First-principles data

Task: estimate the DFT-r2SCAN result for TaWGeSi3 (P4mm) (+1.6% biaxial strain in the (100) plane) (remark: without LO-TO splitting).
Answer: highest optical phonon frequency at Γ 370 cm^-1

Task: estimate the DFT-PBEsol result for tetragonal yttrium orthoniobate (I4$_1$/amd).
Answer: cell volume per atom 14.4 Å^3/atom
Measurements on YNbO4 (C2/c) find a volume of 12.22 Å³/atom (diffraction).

Task: estimate the DFT-r2SCAN result for orthorhombic InB$_4$N$_5$ (Imm2) (at a pressure of 3 GPa).
Answer: lowest Γ-point phonon frequency excluding acoustic modes (imaginary reported as negative) 161.5 cm^-1, mean κ$_{lat}$ (T = 300 K) 63.33 W/m-K and average κ$_L$ at room temperature (isotopically pure) 67.03 W/m-K

Task: estimate the MACE-MPA-0 (machine-learned potential) result for trigonal GePb$_5$C$_2$ (P3m1).
Answer: cell volume per atom 26.7 Å^3/atom

Q: What does rVV10 give for monoclinic AuAgS (P2$_1$/m) (remark: doubtful)?
A: The hole effective mass (harmonic mean over directions) is 0.228 mₑ.

Q: What does GFN1-xTB (tight binding) give for tetragonal carborundum (P4$_2$/mnm) (biaxially strained by -1.6% in the (001) plane)?
A: The cell volume per atom is 11.6 Å^3/atom.
In experiments on unstrained SiC (R3m), the volume is 10.35 Å³/atom (diffraction).

Q: What does DFT-PBEsol give for monoclinic In$_3$Hg$_3$As$_2$PSe$_3$ (Cm) (biaxially strained by +4.5% in the (010) plane, cell otherwise fixed)?
A: The lowest Γ-point phonon frequency excluding acoustic modes (imaginary reported as negative) is 29.01 cm^-1.

Q: What does r2SCAN+D3(BJ) give for rhombohedral palladium(IV) oxide (R-3m)?
A: The electron effective mass is 0.83 mₑ.